DFT results

According to PBEsol on HSE06 bands with spin–orbit coupling, InAl2N3 (space group P-3m1, #164) (at 6 GPa) has a 300 K electron mobility averaged over x, y and z of 478.4 cm²/(V s), an electron mobility (⊥ c, 300 K) of 453.7 cm²/(V s), a mobility of electrons parallel to the c axis at room temperature of 527.8 cm²/(V s), a μh (300 K, directional average) of 50.52 cm²/(V s), a mobility of holes parallel to the basal plane at room temperature of 33.66 cm²/(V s) and an out-of-plane (c-axis) hole mobility at room temperature of 84.25 cm²/(V s).
At the r2SCAN meta-GGA level, CdMgSSe (space group P3m1, #156) shows an ε(0) of 7.8.
Experimentally, unstrained NaRuF6 (R-3) has a = 5.31, c = 14.77 Å (powder XRD). At the r2SCAN meta-GGA level, NaRuF6 (space group R-3, #148) ((0001) plane strained biaxially by +0.5%) shows a lattice constant a of 5.257 angstrom, a c lattice constant of 14.68 angstrom, a ρ of 3.376 g/cc, an average nearest-neighbor distance ⟨dNN⟩ of 1.919 angstrom, a shortest bond length from Ru to its first coordination sphere of 1.867 angstrom and a distance from Ru to its farthest first-shell neighbor of 1.867 angstrom.
At the r2SCAN meta-GGA level, Sr2SeTe (space group R-3m) shows a lowest Γ-point phonon frequency excluding acoustic modes (imaginary reported as negative) of 96.00 cm-1, an average ε∞ of 5.056, a direction-averaged lattice contribution to the thermal conductivity at room temperature of 6.944 W/(m·K), a lattice contribution to the thermal conductivity normal to the c axis at room temperature of 6.617 W/(m·K), a κph ∥ c at room temperature of 7.597 W/(m·K) and a mean phonon thermal conductivity κph at room temperature, excluding phonon-isotope scattering of 7.214 W/(m·K).
At the r2SCAN meta-GGA level, BaAgBiS3 (space group P2_1/m, #11) shows a heat of formation of -1.06 eV atom⁻¹.
According to HSE06+D3(BJ), Cu2SiO3 (space group Cmc2_1, #36) ((100) plane strained biaxially by -1.6%) has a lowest Γ-point phonon frequency excluding acoustic modes (imaginary reported as negative) of 54.23 cm-1.
At the DFT (PBEsol) level, Ga3BAsSb2P (space group Pm, #6) shows an aggregate shear-wave velocity VS of 2.802 km s⁻¹ and a θD from elastic constants of 331.0 K.
According to HSE06 hybrid DFT, Cs2VI3F (space group Immm, #71) has a heat of formation of -1.83 eV atom⁻¹.